We ran GGA-PBE on ZrSi₂CGe₂ (P3m1, no. 156) and found that its V/N is 16.8 Å^3/atom.
We ran GGA-PBE on ordered GeS₁.₇₅Se₀.₂₅ (R3m, no. 160) and found that its V/N is 20.6 Å^3/atom.
When Ru4SbP (P4mm) is calculated with r²SCAN, the V/N is 15.3 Å^3/atom.
When rock salt calcium oxide (+3% biaxial strain in the (001) plane) is calculated with rigid-ion Morse (force field), the V/N is 14.3 Å^3/atom. Experimentally, unstrained CaO (Fm-3m) has a volume of 13.97 Å³/atom (293 K, diffraction).
When PbZnTi₄C₂ (P6̄m2, no. 187) is calculated with GGA-PBE, the V/N is 14.8 Å^3/atom.
We ran r²SCAN on Ti2ZrCN2 (P3m1) (-2% uniaxial strain along [1-100]) and found that its V/N is 10.5 Å^3/atom.
When antimony pentoxide (P2₁/c, no. 14) (+1.6% biaxial strain in the (100) plane) is calculated with r²SCAN, the V/N is 11.7 Å^3/atom. Experimentally, unstrained Sb2O5 (C2/c) has a volume of 11.37 Å³/atom (diffraction).
When Pb₂CsCl₅ (I4/mcm, no. 140) is calculated with PET-OMat-S (machine-learned potential), the V/N is 32.8 Å^3/atom. Experiment gives it a volume of 30.19 Å³/atom (223 K, diffraction).
When ordered Hg₀.₅Zn₀.₅Se (P3m1, no. 156) (at 1.5 GPa) is calculated with r²SCAN, the V/N is 25.3 Å^3/atom.
We ran PET-MAD-S 1.6 (machine-learned potential) on InGa2AlAs4 (Pm) (+2.4% uniaxial strain along [010]) and found that its V/N is 24.4 Å^3/atom.
We ran GGA-PBE on AlGd₃C (Pm3̄m, no. 221) and found that its V/N is 24.1 Å^3/atom.
We ran GGA-PBE on GePSe3 (P21/c) and found that its V/N is 26.3 Å^3/atom.
We ran SevenNet-0 (machine-learned potential) on Hf₂SrBaO₆ (Cmmm, no. 65) and found that its V/N is 14.5 Å^3/atom.
We ran r²SCAN on TaSiAs (P4/nmm, no. 129) (+0.5% biaxial strain in the (001) plane) and found that its V/N is 16.2 Å^3/atom. When unstrained TaSiAs (P4/nmm) is measured, the volume is 16.03 Å³/atom (diffraction).
When L12 Zn₃Ti is calculated with GGA-PBEsol, the V/N is 14.4 Å^3/atom. Experiment gives it a volume of 15.20 Å³/atom (diffraction).
We ran DFT-LDA on Sn₃CuO₄ (P4mm, no. 99) and found that its V/N is 15.5 Å^3/atom.
When CrSi (P63/mmc) is calculated with AM05, the V/N is 16.5 Å^3/atom. In experiments on CrSi (P213), the volume is 12.33 Å³/atom (diffraction).
We ran rigid-ion Morse (force field) on SnZrSr₂O₆ (P4/m, no. 83) (-0.5% biaxial strain in the (110) plane) and found that its V/N is 13.7 Å^3/atom.
We ran r²SCAN on anti-bixbyite beryllium phosphide and found that its V/N is 13.2 Å^3/atom.
We ran GGA-PBEsol on Nb7Co6 (R-3m) (-2% biaxial strain in the (0001) plane) and found that its V/N is 13.5 Å^3/atom.
When Ge2SnN4 (Pm) is calculated with PET-OMat-S (machine-learned potential), the V/N is 14.0 Å^3/atom.
When AlGaO₃ (R3, no. 146) is calculated with SevenNet-0+D3(BJ) (machine-learned potential), the V/N is 9.2 Å^3/atom.
We ran r²SCAN on Ti₂Nb₃Si₃ (P6₃/mcm, no. 193) and found that its V/N is 15.6 Å^3/atom.
When BaPd2Sb2 (P4/mmm) is calculated with GGA-PBEsol, the V/N is 24.7 Å^3/atom.
We ran MACE-MPA-0+D3(BJ) (machine-learned potential) on bismuth disulfide (C2/m, no. 12) (-0.8% uniaxial strain along [100]) and found that its V/N is 23.1 Å^3/atom.
We ran optB88-vdW on A15 Ta₃Ge (Pm3̄n, no. 223) and found that its V/N is 17.4 Å^3/atom.
When SnGe (P63mc) (+2.4% uniaxial strain along [0001]) is calculated with GGA-PBEsol, the V/N is 29.0 Å^3/atom.
When Al₂Ga₂InN₅ (R3m, no. 160) is calculated with PET-MAD-S 1.6 (machine-learned potential), the V/N is 11.8 Å^3/atom.
We ran GGA-PBEsol on AlN (Fm-3m) and found that its V/N is 8.3 Å^3/atom. Experimentally, AlN (P63mc) has a volume of 10.43 Å³/atom (diffraction).
When PtWGe (P6̄2m, no. 189) is calculated with SevenNet-0 (machine-learned potential), the V/N is 15.7 Å^3/atom.
When zinc blende silicon carbide (+0.5% biaxial strain in the (001) plane) is calculated with PBEsol+D3, the V/N is 10.5 Å^3/atom. Experimentally, unstrained SiC (F-43m) has a volume of 10.35 Å³/atom (diffraction).
We ran MACE-MPA-0 (machine-learned potential) on Pb₃CdTeSe₃ (Cm, no. 8) (remark: doubtful) and found that its V/N is 31.3 Å^3/atom.